AgRhO3 (P-1, #2)
functional: r²SCANh
calculated E_gap: 0.42 eV

KMg2BiTe (Pnma, #62)
functional: HSE06+D3
calculated E_gap: 1.51 eV

GeSiS3 (P21/c)
functional: HSE06
calculated E_gap: 2.89 eV

bismite (bismuth(III) oxide)
functional: HSE06
calculated E_gap: 3.37 eV
experimental value: band gap = 2.8 eV (approximate)

LuAlTe3 (R3m, #160)
functional: HSE06+D3
calculated E_gap: 1.09 eV

TaO(AsO4) (Cmc21, #36)
functional: DD-r²SCANH with spin-orbit coupling
calculated E_gap: 6.50 eV

BaBi2V4O16 (P-3)
functional: HSE06
calculated E_gap: 2.93 eV

CaLu5Sc5SiO18 (Cm, #8)
functional: r²SCAN0
calculated E_gap: 5.95 eV

Tm2BiAuV4O16 (P-4m2, #115)
functional: r²SCAN
remark: 4f levels left out
calculated E_gap: 0.57 eV

Rb5Li4CuMg2Zn3TeS9 (Imm2, #44)
functional: DD-r²SCANH with spin-orbit coupling
calculated E_gap: 3.11 eV

YBiV2O8 (I-4m2, #119)
functional: HSE06
calculated E_gap: 4.05 eV
experimental value: Bi0.5Y0.5VO4 (alloy, I41/amd): band gap = 2.7 eV (diffuse reflectance onset)

WGa31Sn8Sb16Te8 (Cm, #8)
functional: HSE06
calculated E_gap: 0.48 eV

ScInSe3 (R3m)
functional: DD-RSH-CAM with spin-orbit coupling
calculated E_gap: 1.90 eV

Si4O5(PO4)2 (P1, #1)
functional: HSE06
calculated E_gap: 7.33 eV

Mg3ZnO4 (C2/m)
functional: evGW0
calculated E_gap: 5.81 eV

InSb3O6(PO4)2 (C2/m, #12)
functional: r²SCAN+rVV10
calculated E_gap: 3.25 eV